First-principles data

## SRO (SrRuO3) [No. 74], -1.5% biaxial strain parallel to (001)
CHGNet 0.3.0 (machine-learned potential) results
atomic volume: 12.4 Å³ per atom
expt.: unstrained SrRuO3 (Pnma): volume = 12.08 Å³/atom (diffraction)

## SnSi4C5 [R3m], -2.4% uniaxial strain along [1-100]
PET-OMat-S (machine-learned potential) results
total energy per atom referenced to zero strain: 7.910 meV per atom
σ_uniaxial (tensile > 0): -8.942 GPa